1. TiTa2Nb6 [P-31m]: SevenNet-0 (machine-learned potential) softest optical mode frequency at q = 0 (negative if unstable) 58.83 1/cm
2. Zn2Rh3Lu3Mg [#38]: HSE (remark: doubtful: it includes the strain energy of another functional's geometry) formation energy per atom -0.8 eV atom⁻¹
3. Al4Co2RhRu [#139], -0.75% biaxial strain parallel to (001): r²SCAN strain component in the direction normal to (001) 0.502 %
4. C6H8N2O3 [#15], pressurized to 1.5 GPa: r²SCAN+rVV10 volume 8 Å³ per atom; vs experimental value: C6H8N2O3 (C2/c) at ambient pressure: volume = 9.15 Å³/atom (120 K, diffraction)
5. GaCr5V6 [#71]: r²SCAN mass density 7.083 g/cm^3, ⟨dNN⟩ 2.502 angstrom, a-axis lattice constant 4.103 angstrom, b-axis length 5.846 angstrom, lattice constant c 12.42 angstrom, average distance from the Ga site to its 14 nearest neighbors 2.711 angstrom
6. TaInP2O8 [#12]: r²SCANh theoretical E_gap 3.8 eV
7. Cu6Ni2Co3Rh [#139]: GGA-PBEsol theoretical E_gap 0.0 eV
8. NiCaO2 [#123], pressurized to 12 GPa: HSE (remark: doubtful) theoretical minimum direct band gap 2.535 eV
9. ordered Si0.5Ge0.5 [#51]: rMS-RPBEl volume 22 Å³ per atom
10. Ga4In3P6As [#8]: GGA-PBEsol volume 23 Å³ per atom
11. La4Pt3Au [Pmm2]: GGA-PBEsol density of states within about 0.2 eV of the Fermi energy 0.769 states/eV per atom
12. RhZnTe [#216]: SOGGA (remark: without LO-TO splitting) maximum zone-center phonon frequency (no LO-TO splitting) 176 1/cm
13. BiGa2SbO8 [#71], with the lattice vectors of In2BiSbO8: r²SCAN G_Hill 53.08 GPa, E_VRH 130.8 GPa, Voigt-Reuss-Hill Poisson ratio ν_VRH 0.232, polycrystalline longitudinal sound velocity 4.862 km/s, transverse acoustic velocity vT in polycrystalline form 2.872 km/s, θD from the mean sound velocity 404.3 K
14. CdAg2SiS2Se2 [#5]: GGA-PBEsol volume 23 Å³ per atom
15. ScV2B6 [P6/mmm]: SevenNet-l3i5 (machine-learned potential) G_Hill 157.8 GPa, E_VRH 392.8 GPa, elastic modulus C11 524.0 GPa, elastic modulus C12 177.9 GPa, elastic modulus C13 141.8 GPa, elastic modulus C33 374.8 GPa
16. ordered MgNi5As1.5P0.5 [#5], +3% biaxial strain parallel to (010): r²SCAN volume 13 Å³ per atom
17. In2Ti6O [#225]: HSE volume 16 Å³ per atom
18. AlB2N3 [#186]: MACE-MPA-0 (machine-learned potential) volume 8 Å³ per atom
19. CdNb4C2As [#187]: BEEF-vdW formation energy per atom -0.5 eV atom⁻¹
20. GaIrRuCr [#160]: HSE (remark: doubtful) theoretical E_gap 0.3 eV
21. Al6Cu2AgPt [#156]: HSE formation energy per atom -0.4 eV atom⁻¹
22. monoclinic InSe: rVV10 volume 28 Å³ per atom
23. TlInB2O6 [R-3], -1% biaxial strain in the (11-20) plane: r²SCAN electron effective mass 0.47 m₀
24. Tl4CdHgS4 [P2/m]: PET-OMAD-S (machine-learned potential) G_Hill 10.77 GPa, E_VRH 27.35 GPa, Voigt-Reuss-Hill Poisson ratio ν_VRH 0.269, polycrystalline longitudinal sound velocity 2.073 km/s, transverse acoustic velocity vT in polycrystalline form 1.165 km/s, θD from the mean sound velocity 129.7 K
25. Pb2Y2ZnW2O12 [R-3], -0.5% biaxial strain in the (0001) plane: r²SCAN hole effective mass (harmonic mean over directions) 1.007 m₀, E(ε) − E(0) 0.665 meV per atom, mean in-plane stress σ∥ (positive = tensile) -1.521 GPa
26. Ni2PdRhGe2 [#99], +1.5% uniaxial strain parallel to [100]: LAK density of states within about 0.2 eV of the Fermi energy 0.384 states/eV per atom
27. LuHI2 [P63/mmc], +0.8% uniaxial strain along [11-20]: HSE06+D3 a-axis lattice constant 3.915 angstrom, ⟨dNN⟩ 2.658 angstrom, shortest I–X distance (X in the first shell) 3.067 angstrom, maximum distance from I to its first-shell neighbors 3.076 angstrom
28. ordered KTaSe1.5S0.5 [#156]: PET-OMat-S (machine-learned potential) (remark: without LO-TO splitting) maximum zone-center phonon frequency (no LO-TO splitting) 350 1/cm
29. Sc3GaAl3N7 [R3m], +2% uniaxial strain along [1-100], other dimensions held: GGA-PBEsol theoretical minimum direct band gap 1.795 eV
30. C2H6Cl5SeTa [#36], -2% biaxial strain parallel to (001): HSE06+D3 theoretical minimum direct band gap 3.277 eV, hole effective mass (harmonic mean over directions) 4.498 m₀
31. CaLu2O4 [Fd-3m]: MS1 (remark: doubtful) hole effective mass (harmonic mean over directions) 1.763 m₀
32. TiCa2GeO6 [#87]: GGA-PBEsol median optical transition energy 7.469 eV